Calculated properties

Within HSE06 hybrid DFT, ZnRh₇ (Fm3̄m) is found to have a computed bandgap of 0.0 eV.
Within TPSS, Ge2SnSiO8 (Pmmm) (remark: doubtful: it includes the strain energy of another functional's geometry) is found to have a ΔH_f of -1.9 eV/atom.
Within DFT-LDA, LaYMn₂Al₆ (Fm3̄m) is found to have a ΔH_f of -0.3 eV/atom.
Within HSE06 hybrid DFT, Fe₃Mn₂Pt₄Ag₃ (P2/m) is found to have a magnetic moment of 1.1 μB/atom.
Within DFT-LDA, COSe (R3m) is found to have an effective mass of electrons of 1.12 m_e.
CdZn₂BiSb (P3̄m1) (ε_biax = -1% in the (0001) plane) was studied in N12, where its density of states within about 0.2 eV of the Fermi energy equals 0.348 states/eV per atom, its E_strain equals 1.586 meV/atom and its average in-plane stress (tensile positive) equals -0.862 GPa.
Within r2SCAN meta-GGA, Pb₂CdSnS₄ (R3m) is found to have a cell volume per atom of 24 Å³/atom.
Within DFT (PBEsol), SrVB₄ (P6/mmm) is found to have a density of states within about 0.2 eV of the Fermi energy of 0.373 states/eV per atom.
RaN₂ (C2/c) (ε_biax = +1.5% in the (010) plane) was studied in DFT (PBEsol), where its density of states within about 0.2 eV of the Fermi energy equals 0.570 states/eV per atom, its E_strain equals 1.986 meV/atom and its average in-plane stress (tensile positive) equals 1.240 GPa.
Ir₂GeB₂ (I4/mmm) was studied in r2SCAN meta-GGA, where its ΔH_f equals -0.1 eV/atom.
Within mBJ, beryllium diphosphide (BeP₂) (P2₁/c) (at 2.5 gigapascals) is found to have a hole eff. mass (directional harmonic avg.) of 0.498 m_e.
strontium metaniobate (SrNb₂O₆) (P3̄1m) (ε_biax = -2.4% in the (0001) plane) was studied in HSE06 hybrid DFT, where its computed min. direct gap equals 5.467 eV and its average in-plane stress (tensile positive) equals -8.183 GPa. In experiments on unstrained SrNb2O6 (P21/c), the band gap is 4.18 eV (powder, UV-vis diffuse reflectance absorption edge).